Computed values

- V2ZnTe4 (space group C2/m): MACE-MPA-0 (machine-learned potential) formation energy per atom -0.3 eV atom⁻¹
- AlMnCo2 (space group P4/mmm): DFT-HSE06 (remark: doubtful) formation energy per atom -0.3 eV atom⁻¹ [experiment: AlMnCo2 (alloy, Pm-3m): formation enthalpy -110.4 kJ/mol (298 K, high-temperature direct synthesis calorimetry)]
- Sc3S4 (space group I4/mmm): PET-MAD-S 1.6 (machine-learned potential) formation energy per atom -2.2 eV atom⁻¹
- Bi6ZrHf2Ca3 (space group C2/m): r²SCAN+SOC (remark: doubtful: it includes the strain energy of another functional's geometry) formation energy per atom -0.6 eV atom⁻¹